First-principles data

At the HSE06 hybrid DFT level, 6H-SiC [P63mc] (+1.5% uniaxial strain along [0001]) shows a calculated E_gap of 2.86 eV. In experiments on unstrained SiC (6H, P63mc), the band gap is 2.9 eV.
At the r2SCAN+D3(BJ) level, GeC (germanium carbide) [P63/mmc] (at p = 1 GPa) shows a calculated E_gap of 0.50 eV.
At the DFT (PBE) level, Ta2NbSi6 [C222] (+4.5% shear deformation between [100] and [001]) shows a D(E) averaged from about 0.2 eV below to about 0.2 eV above E_F of 0.375 states/eV per atom, a strain energy of 12.88 meV atom⁻¹ and a tangential stress of 6.142 GPa.
At the GW (G0W0 from PBE) level, rutile-type silicon(IV) oxide shows a calculated E_gap of 8.53 eV. Experimentally, it has an optical gap of 8.75 eV (single crystal, 290 K, optical absorption threshold).
According to PET-MAD-S 1.6 (machine-learned potential), Ag2YTe2F [Cmmm] has a Voigt–Reuss–Hill shear modulus of 20.57 GPa, a polycrystalline Young's modulus (Hill) of 53.77 GPa, a VRH Poisson's ratio of 0.307, a v_L (polycrystal) of 3.481 km/s, a shear sound speed (polycrystalline) of 1.836 km/s and a Debye temperature from elastic wave velocities of 205.6 K.
According to PET-OMat-S (machine-learned potential), Ni3AgCu2Sn2 [Pmm2] (+3.6% biaxial strain in the (001) plane) has an average volume per atom of 14.8 A^3/atom.
According to DFT (PBE), Ga4N3P [P3m1] (biaxial ε_∥ = -1.5%, (10-10) plane) has a D(E) averaged from about 0.2 eV below to about 0.2 eV above E_F of 0.053 states/eV per atom, a strain energy of 5.573 meV atom⁻¹ and an average of the two in-plane principal stresses (tension taken as positive) of -4.222 GPa.
According to DFT (PBEsol), B3 beryllium monosulfide (remark: without LO-TO splitting) has a top zone-centre optical mode of 576 1/cm.
At the DFT (PBE) level, Cu [Fm-3m] shows an average volume per atom of 11.9 A^3/atom. Measurements on it find a volume of 11.79 Å³/atom (293 K, diffraction).
At the rev-vdW-DF2 level, AgAuB2C2 [P-3m1] (biaxial ε_∥ = -3%, (0001) plane) shows a cell length a of 2.674 Å, a unit-cell edge length c of 10.39 Å, a theoretical density of 9.050 g/cc, an average nearest-neighbor distance ⟨d_NN⟩ of 1.920 Å, a shortest Au–neighbor distance in the first coordination shell of 2.674 Å and a longest Au–X distance (X = first-shell neighbor) of 2.674 Å.
According to DFT (PBE), CdSe (cadmium(II) selenide) [P63/mmc] has an average volume per atom of 28.2 A^3/atom. When CdSe (P63mc) is measured, the volume is 28.05 Å³/atom (diffraction).
According to r2SCAN+rVV10, GeSnS3Se [P3m1] has an average volume per atom of 22.2 A^3/atom.
At the PBE0@PBE level, a 2D form of ZrS2 (zirconium disulphide) (uniaxially strained by +1.5% along a shortest lattice vector) shows a VBM depth below vacuum of 7.35 eV.
At the WC level, Ni [Fm-3m] shows an average volume per atom of 10.5 A^3/atom. As measured, it has a volume of 10.94 Å³/atom (293 K, diffraction).
According to DFT (PBEsol), Ta3NbO10 [Pm] (biaxial ε_∥ = +1.5%, (100) plane) has a cell length a of 3.802 Å, a lattice constant b of 3.919 Å, a unit-cell edge length c of 13.21 Å, a theoretical density of 6.712 g/cc, an average nearest-neighbor distance ⟨d_NN⟩ of 1.943 Å and a shortest Nb–neighbor distance in the first coordination shell of 1.896 Å.
At the revPBE level, Sc2Ru3Cu3C2 [P-4m2] shows a calculated E_gap of 0.00 eV.
At the DFT (PBE) level, Sm3Fe4Si4 [Immm] (remark: 4f levels left out) shows a calculated k-mesh bandgap (can be wider than the actual bandgap, values under 0.1 eV given as 0) of 0.00 eV.
According to PET-MAD-S 1.6 (machine-learned potential), Ga3PAs2 [P3m1] (+1.5% biaxial strain in the (0001) plane, other dimensions held) has a strain energy of 4.988 meV atom⁻¹ and an average of the two in-plane principal stresses (tension taken as positive) of 2.376 GPa.
According to DFT (PBEsol), Cu2InAlO4 [P-3m1] (-1% biaxial strain in the (10-10) plane) has a frequency of the lowest Γ-point optical mode (negative values denote imaginary frequencies) of 45.77 1/cm.
According to SCAN, BaYAgCuO5 [P4mm] (-1% biaxial strain in the (001) plane) has a magnetization M of 0.09 μB per atom.
At the r2SCAN meta-GGA level, In5GaN6 [P31m] shows a calculated E_gap of 0.29 eV.
According to MACE-MPA-0+D3(BJ) (machine-learned potential), GaAl3N4 [P-4m2] (at p = 5 GPa) has an average volume per atom of 10.4 A^3/atom.
According to DFT (PBE), CdZn5S3Se3 [Cm] (biaxial ε_∥ = -1.5%, (001) plane) has an electron band mass of 0.13 mₑ.
According to CHGNet 0.3.0+D3(BJ) (machine-learned potential), Rh2O3(II)-type diindium trioxide (uniaxial [001] strain of -1.2%) has a strain energy of 0.766 meV atom⁻¹ and an applied uniaxial stress (σ > 0 for tension) of -1.509 GPa.